Calculated properties

* CuSn₂Sb₃ (Cm): r2SCAN+rVV10 heat of formation 0.08 eV per atom
* SmRh₃Ge₂ (Imma): r2SCAN meta-GGA mass density 9.89 g/cm³, E_hull (compound itself excluded from the hull) -29 meV atom⁻¹, total DOS at the Fermi energy 0.15 per eV per atom
* Ba₄Lu₆O₁₃ (Iba2): r2SCAN meta-GGA mass density 7.88 g/cm³, E_hull (compound itself excluded from the hull) 64 meV atom⁻¹, crystal binding energy relative to isolated atoms 6.54 eV per atom
* wurtzite InAs (P6₃mc), (21-30) face: r2SCAN+rVV10 γ_surf 0.63 J/m2; vs expt.: InAs (F-43m): surface energy 0.43 J/m² (single crystal, (110) face, indentation)
* CuAlTe2 (I-42d): HSE06 hybrid DFT computed Eg^dir 2.27 eV; vs expt.: band gap 2.18 eV (single crystal, 80 K, absorption edge from transmission and reflection)
* Cd3BeTe4 (P-43m), (100) surface: r2SCAN+rVV10 γ_surf 0.50 J/m2
* NaGdBr₄ (P2/c): HSE06 hybrid DFT computed Eg^dir 5.10 eV
* ZrSb (Cmcm): r2SCAN meta-GGA volume per atom 23.8 Å3/atom